First-principles data

| formula | symmetry | system | functional | remark | highest optical phonon frequency at Γ [cm-1] | lab value |
|---|---|---|---|---|---|---|
| cubic ZnCoSb | No. 216 | - | HISS | without LO-TO splitting | 238 | - |
| 2H-AlCuO2 | - | - | optB88-vdW | without LO-TO splitting | 828 | AlCuO2 (delafossite, R-3m): highest zone-centre phonon 767 cm⁻¹ (powder, Raman spectroscopy) |
| GaBr2I | P-1 | - | PET-MAD-S 1.6+D3(BJ) (machine-learned potential) | without LO-TO splitting | 313 | - |
| WMo2S5Te | P3m1 | +1% biaxial strain in the (0001) plane | SevenNet-l3i5+D3(BJ) (machine-learned potential) | without LO-TO splitting | 444 | - |